DFT results

Compound	Symmetry	System	Functional	Remark	Result	lab value
ScInCdAl	Pmmm	-	r²SCAN	-	V/N 20.2 Å^3/atom	-
InGa₃As₂Sb₂	Pm	-	LMBJ	-	me* 0.06 m0	-
Sc₃PtRh₂Ga₃	P-62m	-	DFT-LDA	doubtful: it includes the strain energy of another functional's geometry	E_f -0.94 eV/atom	-
ZnIn4P4S	R3m	-	GGA-PBEsol	-	me* 0.06 m0	-
Sb4GaNAs4	I-4	-	GGA-PBEsol	-	E_f 0.23 eV/atom	-
WCoIr	Imm2	-	HSE	doubtful: it relaxed to a cell whose proportions differ from the given one's by over 8%	E_f -0.13 eV/atom	-
CdZn₃W₄O₁₆	P2	-	CAM-B3LYP	-	theoretical bandgap 7.48 eV	-
SrLuZn₂Ga₂	P-3m1	-	TM	doubtful: it includes the strain energy of another functional's geometry	E_f -0.47 eV/atom	-
Sr₂MnSnO₆	I4/m	-1.2% biaxial strain in the (001) plane	PET-OMat-S (machine-learned potential)	-	V/N 12.4 Å^3/atom	-
SnTe	Pnma	-	r²SCAN+rVV10	-	d_max from Te to its first coordination shell 2.984 Å	-
SrCu₂Te₂	I4/mmm	-	PET-MAD-S 1.6 (machine-learned potential)	doubtful: the cell is unstable against strain in DFT	compression modulus 51 GPa	-
CdHg₄SSe₄	Imm2	-	r²SCAN	without LO-TO splitting	highest phonon wavenumber at q = 0 (without LO–TO splitting) 232 1/cm	-
Fr₂MnI₆	Fm-3m	-	MGGAC	-	magnetic moment 0.33 Bohr magnetons per atom	-
BaSrCdSb₂	Cm	-	B3LYP+SOC	-	V/N 38.1 Å^3/atom	-
MnNi3Ga2	P-3m1	+1.5% biaxial strain in the (0001) plane	r²SCAN	-	magnetic moment 0.78 Bohr magnetons per atom	-
AgBSeS	Cc	-	HSE	doubtful: it relaxed to a cell whose proportions differ from the given one's by over 8%	hole eff. mass (directional harmonic avg.) 0.965 m0	-
BaSr₂In	I4/mmm	-	GGA-PBEsol	-	compression modulus 16 GPa	-
Cd4HgS4Te	Imm2	+1% biaxial strain in the (001) plane	r²SCAN	-	lowest zone-centre optic mode frequency (negative when imaginary) 28.22 1/cm	-
Sr₆SbAs₂Br₃	C2/m	-	optB88-vdW	-	theoretical bandgap 1.12 eV	-
ZrTeH₂	R-3m	-	r²SCAN+rVV10	-	lowest zone-centre optic mode frequency (negative when imaginary) 45.28 1/cm	-
chalcopyrite magnesium silicon phosphide	-	at 0.5 GPa	BEEF-vdW	-	V/N 21.0 Å^3/atom	MgSiP2 (I-42d) at ambient pressure: volume 20.65 Å³/atom (diffraction)
CsKScBiSe₄	P2/m	-	DFT-LDA	-	hole eff. mass (directional harmonic avg.) 0.657 m0	-
V₄CrFe	P4/mmm	-	GGA-PBEsol	-	DOS within ~0.2 eV of EF 0.672 states/eV per atom; Voigt–Reuss–Hill shear modulus 75.92 GPa; Young's modulus E in the Hill approximation 205.5 GPa; C11 388.2 GPa; C12 172.7 GPa; C13 148.4 GPa	-
YZnIn₂	C2/m	-	GGA-PBEsol	-	V/N 21.7 Å^3/atom	-
V2NSb	P63/mmc	on the lattice of V2NAs	HSE	-	DOS within ~0.2 eV of EF 0.783 states/eV per atom	-
Zn₄S₃Te	Cm	-	r²SCAN+SOC	doubtful: it includes the strain energy of another functional's geometry	E_f -0.82 eV/atom	-
BaAlSb₂O₈	P-3m1	-	HSE	-	lowest zone-centre optic mode frequency (negative when imaginary) -234.8 1/cm	-
MgCdZn₄O₆	P3m1	-	GGA-PBEsol	-	Debye characteristic temperature from elastic data 361.7 K	-
TiPtCu2	P4/mmm	-	SCAN	-	DOS within ~0.2 eV of EF 1.149 states/eV per atom; average Fermi velocity 2.645 10⁵ m/s	-
TaRuP	F-43m	-	PET-MAD-S 1.6+D3(BJ) (machine-learned potential)	-	compression modulus 228 GPa	-
Nb₃Rh₂Pt	P4/mmm	-	HSE	without LO-TO splitting	highest phonon wavenumber at q = 0 (without LO–TO splitting) 227 1/cm	-
Sr4O3F2	C2/m	-	GGA-PBEsol	-	Debye characteristic temperature from elastic data 339.6 K	-